DFT results

h-iron(II,III) oxide in Cmcm, pressure: 10 GPa
functional: PET-OMat-S (machine-learned potential)
remark: not the ground state
atomic volume: 9.8 Å3/atom
measured: Fe3O4 (Fd-3m) at ambient pressure: volume = 10.57 Å³/atom (diffraction)

SiO2 in P21/c
functional: GGA-PBEsol
atomic volume: 16.4 Å3/atom
measured: SiO2 (P3221): volume = 12.57 Å³/atom (diffraction)

CoPt2Rh21 in Immm
functional: GGA-PBEsol
atomic volume: 13.5 Å3/atom

Al2In3N7Sc2 in I4mm, lattice fixed to that of Sc2In3Ga2N7
functional: r2SCAN-L
calculated direct gap Eg,dir: 0.777 eV